Q: What does PBEsol give for ZrVSi (space group P4/nmm, tetragonal) (+3% shear strain between [001] and [100])?
A: The DOS within ~0.2 eV of EF is 0.501 states/eV per atom.

Task: estimate the PET-OMat-S (machine-learned potential) result for Fe5Pt3Ni2 (space group P4/mmm) (+0.75% uniaxial strain along [100]).
Answer: volume per atom 12.8 Å^3/atom

Q: What does LDA give for Rb₂PdTe₂ (space group Immm, orthorhombic)?
A: The longest center-to-vertex distance in the Pd coordination polyhedron is 2.610 Å.

Q: What does PBE give for Y₃Si₆N₁₁ (space group P4bm, tetragonal) (+2% uniaxial strain along [001], other dimensions held)?
A: The average distance from each atom to its closest neighbor is 1.828 Å, the shortest N–neighbor distance in the first coordination shell is 1.691 Å and the longest center-to-vertex distance in the N coordination polyhedron is 1.784 Å.

Task: estimate the PBE result for a 2D sheet of NbSSe.
Answer: DOS within ~0.2 eV of EF 0.765 states/eV per atom

Task: estimate the PBEsol result for rock-salt NaCl (space group Fm3̄m, cubic) (+3% uniaxial strain along [111], other dimensions held).
Answer: average distance from each atom to its closest neighbor 2.825 Å, shortest Cl–neighbor distance in the first coordination shell 2.825 Å and longest center-to-vertex distance in the Cl coordination polyhedron 2.825 Å

Q: What does PBE+D3(BJ) give for ordered AlSe₀.₂₅S₀.₇₅ (space group P3m1, trigonal)?
A: The mass per unit volume is 2.650 g/cc, the average distance from each atom to its closest neighbor is 2.347 Å, the unit cell dimension a is 3.591 Å, the c lattice constant is 15.89 Å and the mean Al-site bond distance (CN = 4) is 2.402 Å.

Q: What does r2SCAN give for WTiO4 (space group Pmn21) (at 4 GPa)?
A: The volume per atom is 10.7 Å^3/atom.

Q: What does PBEsol give for Gd₂O₃ (space group Ia3̄, cubic)?
A: The magnetization M is 2.80 μB per atom.

Task: estimate the PET-OMat-S (machine-learned potential) result for SMoO₆ (space group P4/mbm, tetragonal).
Answer: volume per atom 11.1 Å^3/atom
Experiment gives SMoO6 (C2/c) a volume of 14.08 Å³/atom (153 K, diffraction).

Q: What does rev-vdW-DF2 give for NbSnS2Se2 (space group P3m1) (-1.6% biaxial strain in the (0001) plane)?
A: The DOS within ~0.2 eV of EF is 0.390 states/eV per atom, the total energy per atom referenced to zero strain is 5.839 meV atom⁻¹ and the average in-plane stress (tensile positive) is -2.576 GPa.

Task: estimate the PBE result for AgPt₂YO₄ (space group Immm, orthorhombic) (on the lattice of AgPt2BiO4).
Answer: calculated bandgap 0.00 eV

Q: What does PBE give for LaV₂GeSi (space group Imma, orthorhombic)?
A: The unit cell dimension a is 4.239 Å, the length of lattice vector b is 4.347 Å and the c lattice constant is 20.85 Å.

Q: What does HSE06@PBE give for ZrWO₅ (space group Pmm2, orthorhombic) (at 20 GPa)?
A: The calculated smallest direct gap is 2.347 eV.

Task: estimate the PBE result for RbYTe₂ (space group P6₃/mmc, hexagonal) (remark: doubtful: it includes the strain energy of another functional's geometry).
Answer: heat of formation -1.40 eV atom⁻¹

Q: What does PBE+D3 give for Cs2SnI6 (space group Fm-3m) (-0.5% biaxial strain in the (110) plane)?
A: The lowest q = 0 optical phonon frequency ν_opt (minus sign if imaginary) is 18.79 1/cm.

Task: estimate the PET-MAD-S 1.6 (machine-learned potential) result for AuNaTe₄ (space group P2/c, monoclinic) (remark: doubtful: it relaxed to a cell whose proportions differ from the given one's by over 8%).
Answer: heat of formation -0.31 eV atom⁻¹

Q: What does MACE-MPA-0 (machine-learned potential) give for Ca3HfCAs2 (space group P-6m2)?
A: The heat of formation is -0.44 eV atom⁻¹.

Q: What does PW91 give for SnC (space group P6₃mc, hexagonal)?
A: The calculated bandgap is 0.68 eV.

Q: What does HSE06 give for TiSi₃O₈ (space group P3, trigonal)?
A: The calculated smallest direct gap is 6.194 eV.

Q: What does PBE give for ordered ZnS₀.₆Te₀.₄ (space group R3m, rhombohedral) (remark: without LO-TO splitting)?
A: The highest-frequency Γ mode without LO–TO splitting is 315 1/cm.

Q: What does PBEsol give for La2ScAl3O9 (space group Cmmm)?
A: The calculated bandgap is 2.19 eV.

Task: estimate the LDA result for SnWS5 (space group I4mm).
Answer: D(EF) 0.443 states/eV per atom

Task: estimate the r2SCAN result for AlB₂N₃ (space group Cmc2₁, orthorhombic) (+0.8% biaxial strain in the (010) plane).
Answer: unit cell dimension a 2.745 Å, length of lattice vector b 14.55 Å, c lattice constant 4.397 Å, mass per unit volume 3.426 g/cc, average distance from each atom to its closest neighbor 1.609 Å and shortest B–neighbor distance in the first coordination shell 1.557 Å